[sX-LDA] B₃P₂Sb (space group P3m1, No. 156), under biaxial strain of -1.5% in the (0001) plane: calculated energy band gap = 0.30 eV
[DD-RSH-CAM] scandium(III) oxide (space group C2/m, No. 12): calculated energy band gap = 7.09 eV [measured: Sc2O3 (Ia-3): band gap 5.7 eV]
[AM05+U] Sc₂ZnO₄ (space group R3m, No. 160): calculated energy band gap = 2.93 eV
[HISS] Rb₂CaThO₄ (space group P2/m, No. 10), under biaxial strain of +2.4% in the (010) plane: calculated energy band gap = 5.13 eV
[r²SCAN0+SOC] MgIn₂SeS₃ (space group P1, No. 1), uniaxially strained by +3.6% along [100], zero transverse strain: calculated energy band gap = 3.58 eV
[PBEsol+SOC] LaMn₂SbAs (space group Cmcm, No. 63): calculated energy band gap = 0.00 eV
[GGA-PBEsol] KBr₂ (space group R3̄m, No. 166): calculated energy band gap = 2.08 eV
[PBEsol+DMFT] Zr₃Ti₃Ga₂P (space group P6̄2m, No. 189): calculated energy band gap = 0.00 eV
[HSEsol+SOC] Cs₂AuCdI (space group P4/nmm, No. 129), at 2 gigapascals: calculated energy band gap = 0.00 eV
[r²SCAN] Pb₂CdS₂Se (space group P3̄m1, No. 164): calculated energy band gap = 0.92 eV
[DD-RSH-CAM] SICl (space group P1), on the lattice of SeICl: calculated energy band gap = 3.23 eV
[GGA-PBEsol] barium triselenide (space group P4̄2₁m, No. 113), +3.6% uniaxial strain parallel to [100]: calculated energy band gap = 0.77 eV [measured: unstrained BaSe3 (P-421m): band gap 1.6 eV (powder, optical absorption edge)]
[r²SCANh] Ba₂LaFeO₆ (space group Fm3̄m, No. 225) (remark: not the ground state): calculated energy band gap = 1.83 eV
[HISS] Zr2MoAu (space group Fm-3m): calculated energy band gap = 0.00 eV
[r²SCANh] BeHg4Se5 (space group I-4): calculated energy band gap = 0.62 eV
[HSE] ZrPd₃Au₂ (space group Cmmm, No. 65): calculated energy band gap = 0.00 eV
[r²SCAN+D3(BJ)-ATM] CaBi2SnO6 (space group R3): calculated energy band gap = 3.50 eV
[WC] CoAu (space group P4/nmm): calculated energy band gap = 0.00 eV
[HISS+SOC] Mo₃RhPt₂ (space group P4/mmm, No. 123): calculated energy band gap = 0.00 eV
[AM05] Sn₃Si₆C (space group Imm2, No. 44), under biaxial strain of +1% in the (001) plane: calculated energy band gap = 0.00 eV
[HSE] CdPb₂SeTe₂ (space group I4̄m2, No. 119), in the unit cell of CdHg₂SeTe₂: calculated energy band gap = 0.66 eV
[r²SCAN] ordered Sc₀.₅Al₀.₅N (space group R3m, No. 160), at 16 gigapascals: calculated energy band gap = 3.49 eV
[GGA-PBEsol] rock-salt magnesium monoxide, +0.8% uniaxial strain parallel to [110]: calculated energy band gap = 4.53 eV [measured: unstrained MgO (rock salt, Fm-3m): band gap 7.7 eV]
[HSEsol] Co2GaGe (space group Fm-3m): calculated energy band gap = 0.00 eV
[HSE] ilmenite NiTiO3 (space group R-3), -1.5% uniaxial strain along [0001], other dimensions held (remark: not the ground state): calculated energy band gap = 4.05 eV
[r²SCAN+D3(BJ)] Co₃RhO₈ (space group R3̄m, No. 166) (remark: doubtful): calculated energy band gap = 0.00 eV
[LDA] Be₂PbZnTe₄ (space group P3m1, No. 156): calculated energy band gap = 0.32 eV
[GGA-PBEsol] copper(I) tetrathiophosphate (space group I4̄2m, No. 121): calculated energy band gap = 0.90 eV
[HSEsol] YCo₃B₂ (space group P6/mmm, No. 191), at 10 gigapascals: calculated energy band gap = 0.00 eV [measured: YCo3B2 (P6/mmm) at ambient pressure: band gap 0 eV (a metal, no gap)]
[r²SCAN] ordered Mg₀.₅Hg₀.₅Te (space group P4̄m2, No. 115): calculated energy band gap = 1.00 eV
[M06-SX] Ag₂CdGeSe₂Te₂ (space group C2, No. 5): calculated energy band gap = 0.86 eV
[SOGGA] Sr₂TiZrO₆ (space group C2/m, No. 12): calculated energy band gap = 2.62 eV